Task: estimate the DFT (LDA) result for a two-dimensional crystal of ordered InSe₀.₅S₀.₅ (remark: without LO-TO splitting).
Answer: top optical phonon 283 cm⁻¹

Task: estimate the PET-OMat-S+D3(BJ) (machine-learned potential) result for ordered Mg₀.₂₅Zn₀.₇₅O (No. 121) (-1.5% biaxial strain in the (100) plane) (remark: without LO-TO splitting).
Answer: top optical phonon 546 cm⁻¹

Task: estimate the PET-OMat-S (machine-learned potential) result for InAuSb₂ (No. 156) (remark: without LO-TO splitting).
Answer: top optical phonon 162 cm⁻¹

Task: estimate the DFT-PBE result for Sc₃BSn (No. 221) (+1% uniaxial strain along [111]) (remark: without LO-TO splitting).
Answer: top optical phonon 468 cm⁻¹

Q: What does vdW-DF-cx give for CoNiSn8 (C222) (remark: without LO-TO splitting)?
A: The top optical phonon is 198 cm⁻¹.

Q: What does DFT-PBE give for CuAu-ordered In₀.₅Ga₀.₅P (remark: without LO-TO splitting)?
A: The top optical phonon is 326 cm⁻¹.
Experimentally, In0.5Ga0.5P (alloy, F-43m) has a highest zone-centre phonon of 372 cm⁻¹ (infrared transmission).

Q: What does PET-OMat-S (machine-learned potential) give for TiNbS4 (P21/c) (remark: without LO-TO splitting)?
A: The top optical phonon is 402 cm⁻¹.

Q: What does DFT (LDA) give for ZnSe (No. 186) (on the lattice of ZnS) (remark: without LO-TO splitting)?
A: The top optical phonon is 298 cm⁻¹.
As measured, unstrained ZnSe (zincblende, F-43m) has a highest zone-centre phonon of 207 cm⁻¹ (Raman scattering).

Q: What does PET-OMat-S+D3(BJ) (machine-learned potential) give for KBaI₃ (No. 148) (remark: without LO-TO splitting)?
A: The top optical phonon is 113 cm⁻¹.

Q: What does DFT-PBEsol give for ordered ZnS₀.₅Se₀.₅ (No. 156) (-2.25% uniaxial strain along [0001], other dimensions held) (remark: without LO-TO splitting)?
A: The top optical phonon is 317 cm⁻¹.

Task: estimate the DFT-PBE result for cubic CaSnO₃ (remark: without LO-TO splitting).
Answer: top optical phonon 677 cm⁻¹

Task: estimate the RPBE result for CaSO₄ (No. 216) (remark: without LO-TO splitting).
Answer: top optical phonon 1056 cm⁻¹
When CaSO4 (Cmcm) is measured, the highest zone-centre phonon is 1160 cm⁻¹ (Raman).